AlIn<sub>4</sub>P<sub>4</sub>Sb [Imm2]
functional: PET-OMat-S (machine-learned potential)
volume: 26.9 Å³/atom

Au<sub>2</sub>Pd<sub>6</sub>Zr [C2/m]
functional: HSE06
computed band gap: 0.00 eV

B-type Sc<sub>2</sub>O<sub>3</sub>, Ti replacing Sc (site 2 of 3), on 1 of 18 sublattice sites
functional: r2SCAN
lattice constant a: 13.24 Å
lattice constant b: 3.183 Å
lattice constant c: 7.973 Å
mean distance from the doped site to its 6 nearest neighbours: 2.083 Å
change in volume per atom: -0.509 %

FeMn<sub>5</sub>Ni<sub>6</sub> [C2/m]
functional: HSEsol
net magnetic moment: 2.16 μB/atom

MoSSe [Pmmn], two-dimensional structure, N = 2 layers
functional: LDA
computed band gap: 1.21 eV
experimental value: MoSSe (P3m1): band gap 1.96 eV (film, 1 layer, 13 K, scanning tunnelling spectroscopy)

Mn3Si [Pmmn], (100) surface, 4.1 Å film
functional: HSE06
density of states within about 0.2 eV of the Fermi level: 0.403 states/eV per atom
spin polarisation near the Fermi level: -15.61 %
largest spin moment on one atom: 3.752 μB

NiScMg [Cmcm], (001) surface plane, 9.4 Å thick film
functional: LDA
density of states within about 0.2 eV of the Fermi level: 0.860 states/eV per atom

SrNi2In2 [C2/m], (001) surface, 9.6 Å film
functional: WC
remark: doubtful: it includes the strain energy of another functional's geometry
surface energy: 1.24 J/m2

PbS [P2<sub>1</sub>/m], (010) surface plane, 8.0 Å thick film
functional: WC
remark: doubtful: it includes the strain energy of another functional's geometry
surface energy: 0.25 J/m2

InGa5Al2N8 [C222], P substituting for N (next to 1 Al, 2 Ga and 1 In), 1 in 16
functional: MACE-MPA-0 (machine-learned potential)
substitution energy: 2.18 eV

SnAu<sub>3</sub>In [Pmmn]
functional: PBEsol
volume: 20.6 Å³/atom

Hf4Zr2CN5 [C2/m]
functional: MS0
density of states within about 0.4 eV of the Fermi level: 0.279 states/eV per atom

RbCl<sub>3</sub> [R-3m], F replacing Cl (2-fold site), x_F = 2.08%
functional: PBE0
computed widest gap near the Fermi level: 3.833 eV
computed gap between filled and empty levels: 3.833 eV

PdPtLa<sub>2</sub>Mg<sub>4</sub> [Amm2], (010) surface plane, 8.5 Å thick film
functional: HSE06
density of states within about 0.2 eV of the Fermi level: 0.616 states/eV per atom

ZnMn<sub>4</sub>MgSe<sub>6</sub> [Amm2]
functional: r2SCAN
mean distance from Zn to its 5 nearest neighbours: 2.619 Å

Ag3Bi3ZrS8 [R-3m]
functional: MACE-MPA-0 (machine-learned potential)
volume: 23.7 Å³/atom

SnNa<sub>4</sub>Se<sub>4</sub> [P-42<sub>1</sub>c], (001) surface plane, 10.9 Å thick film
functional: WC
electron affinity: 4.03 eV

LiTaCoAl [F-43m]
functional: r2SCAN
mean electron effective mass: 3.20 m_e

NiRuSi [Pnma]
functional: HSE06
computed band gap: 0.00 eV

tetragonal SnSrO<sub>3</sub> [I4/mcm]
functional: rSCAN
formation energy: -2.55 eV/atom

IrLiK<sub>3</sub>O<sub>4</sub> [C2/c], neutral vacant K site (4-fold site), 36-atom supercell
functional: BEEF-vdW
net spin moment of the cell: 11 μB
largest spin moment on one atom: 1.538 μB

L-Mg<sub>2</sub>NF, (110) surface plane, 8.9 Å thick film
functional: SevenNet-l3i5 (machine-learned potential)
surface energy: 1.81 J/m2

CrSeI [P2<sub>1</sub>/m]
functional: r2SCAN
remark: doubtful: it includes the strain energy of another functional's geometry
formation energy: -0.81 eV/atom

Rh<sub>5</sub>IrW<sub>2</sub> [Amm2]
functional: HSE06
volume: 13.9 Å³/atom

AuPd<sub>2</sub> [I4/mmm], Cd replacing Au, on 1 of 9 sublattice sites
functional: PBEsol
substitution energy: -0.94 eV

Os7Ru2As6 [R3]
functional: PBEsol
density of states within about 0.4 eV of the Fermi level: 0.706 states/eV per atom
energy of mixing from Ru3As2 and Os3As2 in the P-3m1 structure: 0.988 meV/atom

TiWHf<sub>2</sub>C<sub>4</sub> [R3m]
functional: r2SCAN
formation energy: -0.81 eV/atom

AuCsSe<sub>2</sub>S [C2/c], (001) surface plane, 3.5 Å thick film
functional: HSE06+BSE
binding energy of the lowest direct exciton: 2.373 eV
energy of the lowest bright exciton: 1.097 eV

RhTa [P2/m]
functional: PBEsol
density of states within about 0.2 eV of the Fermi level: 0.952 states/eV per atom

Tl<sub>2</sub>PdNaF<sub>6</sub> [I4/mmm], (100) surface plane, 11.9 Å thick film
functional: r2SCAN+SOC
density of states within about 0.2 eV of the Fermi level: 0.508 states/eV per atom

InGeI<sub>3</sub> [Cmcm], (110) surface plane, 4.1 Å thick film
functional: HSE06
remark: doubtful: the cell's symmetry or starting geometry may have kept it from a lower structure
surface energy: 0.20 J/m2

InAg<sub>5</sub> [R3m]
functional: r2SCAN
remark: doubtful
density of states within about 0.4 eV of the Fermi level: 0.237 states/eV per atom